First-principles data

Formula  Space group  Case  Method  Volume [Å3/atom]  observed
potassium azide  R3̄m  -  hybrid DFT (HSE06)  20.9  KN3 (I4/mcm): volume 16.62 Å³/atom (diffraction)
GeSn9  R3m  -1.5% biaxial strain in the (0001) plane  HISS  32.5  -
gallium monoarsenide  -  +1% (110) biaxial strain  DFT-PBEsol  23.0  unstrained GaAs (F-43m): volume 22.59 Å³/atom (diffraction)
NiPtH₆  R3̄  -  DFT (r2SCAN)  7.5  -
BaCaAg₂As₂  P3̄m1  -1% (112̄0) biaxial strain  BEEF-vdW  25.6  -
CdZnSeTe  R3m  -  DFT (r2SCAN)  28.7  -
In₃GaP₂Sb₂  Cm  -  WC  28.7  -
PbGe₂  Imm2  -  MACE-MPA-0 (machine-learned potential)  29.0  -
hafnium(IV) silicate  P4/nbm  -  DFT-PBEsol  9.6  HfSiO4 (I41/amd): volume 10.73 Å³/atom (diffraction)
Mg₂Rh  I4/mcm  -  BEEF-vdW  19.0  -
NbCuSe₂  P6₃mc  -  HISS  18.6  -
Sc3ZnO  Pm-3m  -  DFT (r2SCAN)  16.4  -
body-centered cubic elemental tantalum  -  -  vdW-DF3-opt1  17.7  volume 18.06 Å³/atom (diffraction)
TiRuFeGe  F4̄3m  -1.5% uniaxial deformation along [001]  DFT (r2SCAN)  12.8  -
HfNbFe  Imma  -  DFT (r2SCAN)  16.6  -
Ta₄Pd₅Pt  Cmmm  -  MS0  15.5  -